According to PET-OMat-S+D3(BJ) (machine-learned potential), a nanosheet of CaSnO$_{2}$ (strained -0.8% along both in-plane axes) has an E$_{strained}$ − E$_{unstrained}$ of 0.818 meV/atom and an average in-plane stress (tensile positive) of -0.425 N/m. At the DFT (PBEsol) level, HfSi$_{2}$C$_{3}$ [#156] shows a mass per unit volume of 6.175 g/cm3, a nearest-neighbor distance averaged over all atoms of 1.936 angstrom, a cell parameter a of 3.217 angstrom, a c of 8.123 angstrom and a mean distance between the hafnium site and the 4 closest atoms of 2.115 angstrom. At the SevenNet-0+D3(BJ) (machine-learned potential) level, ε-Ag$_{2}$V$_{4}$O$_{11}$ shows an atomic volume of 12.3 Å³ per atom. When it is measured, the volume is 12.13 Å³/atom (diffraction). According to DFT (PBE), Ga$_{2}$AlAs$_{2}$Sb [#156] has a Voigt–Reuss–Hill shear modulus of 34.01 GPa, an E$_{VRH}$ of 84.78 GPa, a c$_{11}$ of 105.4 GPa, a c$_{12}$ of 34.94 GPa, a c$_{13}$ of 26.20 GPa and a c$_{33}$ of 116.2 GPa. According to PET-OMat-S (machine-learned potential), wurtzite-stannite MgCu$_{2}$SiSe$_{4}$ has an atomic volume of 22.5 Å³ per atom. Experimentally, it has a volume of 21.98 Å³/atom (293 K, diffraction). According to DFT (PBE), Li2CdMn3O8 [R-3m] has a lowest q = 0 optical phonon frequency ν$_{opt}$ (minus sign if imaginary) of 89.24 cm⁻¹. At the GFN1-xTB (tight binding) level, a nanosheet of WS$_{2}$ (strained +1% along both in-plane axes) shows a calculated electronic band gap of 1.94 eV. At the DFT (PBEsol) level, ScGaN2 [P4/mmm] (+1.6% uniaxial strain along [110]) shows an E$_{strained}$ − E$_{unstrained}$ of 2.315 meV/atom and a tension-positive uniaxial stress of 4.309 GPa. According to PW91, HfN [F-43m] (-1% biaxial strain in the (110) plane) has an average DOS within approximately ±0.2 eV of the Fermi level of 0.317 states/eV per atom and an average Fermi velocity of 7.447 10⁵ m/s. At the PET-OMAD-S (machine-learned potential) level, Ag$_{2}$Cd [#139] (under biaxial strain of +1.5% in the (001) plane, other dimensions fixed) shows a lowest q = 0 optical phonon frequency ν$_{opt}$ (minus sign if imaginary) of 115.5 cm⁻¹. According to PET-OMAD-S (machine-learned potential), RuIn$_{3}$ [#136] (+3% axial strain in the [001] direction) has an atomic volume of 22.3 Å³ per atom. According to r2SCAN meta-GGA, ZrPtSi2 [Pmc21] (remark: doubtful: it includes the strain energy of another functional's geometry) has a formation energy of -0.59 eV/atom. According to DFT (PBEsol), In$_{5}$Ga$_{2}$N$_{7}$ [#160] has a calculated electronic band gap of 0.00 eV. At the SevenNet-0 (machine-learned potential) level, NaFeAsO$_{4}$ [#62] (remark: not the ground state; without LO-TO splitting) shows a highest phonon wavenumber at q = 0 (without LO–TO splitting) of 787 cm⁻¹. According to SevenNet-l3i5 (machine-learned potential), Co$_{4}$Rh$_{3}$Al$_{7}$ [#156] has a lowest q = 0 optical phonon frequency ν$_{opt}$ (minus sign if imaginary) of 29.67 cm⁻¹. At the MACE-MPA-0 (machine-learned potential) level, Co$_{3}$Ni$_{3}$Cd$_{2}$C$_{2}$ [#47] shows a Voigt–Reuss–Hill shear modulus of 66.81 GPa, an E$_{VRH}$ of 176.4 GPa, a polycrystalline Poisson's ratio ν (Hill average) of 0.320, a longitudinal sound velocity v$_{l}$ (polycrystalline) of 5.363 km/s, a polycrystalline shear wave velocity of 2.760 km/s and a Debye characteristic temperature from elastic data of 408.9 K.